Simulation summary

Task: estimate the HSE06 result for LiSrBO<sub>3</sub> (space group P2<sub>1</sub>/c).
Answer: calculated least direct gap 6.41 eV

Q: What does vdW-DF2 give for Cs<sub>4</sub>Ge(P<sub>2</sub>Se<sub>6</sub>)<sub>2</sub> (space group Pca2<sub>1</sub>)?
A: The formation energy is -0.6 eV/atom.

As measured, BaCO3 (Pnma) has a formation enthalpy of -1216.3 kJ/mol (witherite, 298 K).
Q: What does revPBE+D3 give for witherite (BaCO3) (space group Pnma)?
A: The formation energy is -2.3 eV/atom.

Q: What does r²SCAN give for Si2ON2 (space group Cmc21)?
A: The bulk modulus is 136 GPa.

As measured, LaAlO3 (R-3c) has a C11 of 337 GPa (Brillouin scattering and ultrasound), a C12 of 151 GPa (Brillouin scattering and ultrasound) and a C13 of 93 GPa (Brillouin scattering and ultrasound).
Task: estimate the HSE06 result for rhombohedral LaAlO<sub>3</sub> (space group R-3c).
Answer: isotropic shear modulus 107 GPa, isotropic Young's modulus 272 GPa, isotropic Poisson's ratio 0.274, elastic constant C11 350 GPa, elastic constant C12 143 GPa and elastic constant C13 104 GPa

Q: What does vdW-DF3-opt2 give for K<sub>2</sub>Cd(CN)<sub>4</sub> (space group Fd-3m)?
A: The calculated band gap is 5.9 eV.

In experiments on Na (Im-3m), the shear modulus is 2.1 GPa (Voigt-Reuss-Hill average of measured elastic constants), the Young's modulus is 6.8 GPa (bcc, 298 K), the Poisson's ratio is 0.34, the C11 is 7.69 GPa (single crystal, 300 K) and the C12 is 6.1 GPa (single crystal, 300 K).
Task: estimate the r²SCAN result for bcc Na.
Answer: isotropic shear modulus 2.91 GPa, isotropic Young's modulus 7.77 GPa, isotropic Poisson's ratio 0.332, elastic constant C11 8.8 GPa, elastic constant C12 7.2 GPa and elastic constant C13 7.2 GPa

Experiment gives MgSiP2 (I-42d) a band gap of 2.2 eV.
Task: estimate the HSE06 result for chalcopyrite MgSiP<sub>2</sub> (r²SCAN-relaxed geometry).
Answer: calculated band gap 2.0 eV

When Pb4V2O4(Se2O5)(SeO3)4 (Fdd2) is measured, a = 12.215, b = 25.029 Å (single crystal, 296 K, single-crystal X-ray diffraction, on the paper's own axes).
Task: estimate the SCAN result for Pb<sub>4</sub>V<sub>2</sub>O<sub>4</sub>(Se<sub>2</sub>O<sub>5</sub>)(SeO<sub>3</sub>)<sub>4</sub> (space group Fdd2).
Answer: lattice constant a 12.286 Å, lattice constant b 24.887 Å and lattice constant c 13.031 Å

Q: What does HSE06 give for Zn<sub>2</sub>MoO<sub>4</sub>(TeO<sub>3</sub>) (space group P2<sub>1</sub>)?
A: The calculated band gap is 4.9 eV.

Experiment gives TlBr (Pm-3m) a shear modulus of 8.9 GPa, a Young's modulus of 23 GPa, a Poisson's ratio of 0.324 (CsCl type, single crystal, 293 K, Hill average of single-crystal constants, ultrasonic pulse), a C11 of 37.6 GPa (cubic, single crystal, 298 K) and a C12 of 14.58 GPa (cubic, single crystal, 298 K).
Task: estimate the rev-vdW-DF2 result for CsCl-type TlBr.
Answer: isotropic shear modulus 10.8 GPa, isotropic Young's modulus 28.2 GPa, isotropic Poisson's ratio 0.308, elastic constant C11 41.3 GPa, elastic constant C12 16.1 GPa and elastic constant C13 16.1 GPa

Measurements on LiAl (Fd-3m) find a formation enthalpy of -48.6 kJ/mol (experimental value quoted from Barin's thermochemical tables).
Task: estimate the r²SCAN result for β-LiAl.
Answer: formation energy -0.2 eV/atom

Measurements on LiZnP (F-43m) find a band gap of 2.04 eV (half-Heusler).
Task: estimate the CAM-B3LYP result for LiZnP (space group F-43m) (on the r2SCAN structure).
Answer: calculated band gap 4.5 eV

Measurements on Tl3AsSe3 (R3m) find a = 9.8, c = 7.08 Å.
Q: What does LDA give for Tl<sub>3</sub>AsSe<sub>3</sub> (space group R3m)?
A: The lattice constant a is 9.562 Å and the lattice constant c is 7.008 Å.

Q: What does LDA give for ZnWO<sub>4</sub> (space group P2/c)?
A: The elastic constant C33 is 313 GPa, the elastic constant C44 is 74.7 GPa and the elastic constant C66 is 38.9 GPa.

Experiment gives Mg2Sn (Fm-3m) a bulk modulus of 41 GPa.
Q: What does PBE0 give for cubic Mg<sub>2</sub>Sn?
A: The bulk modulus is 46 GPa.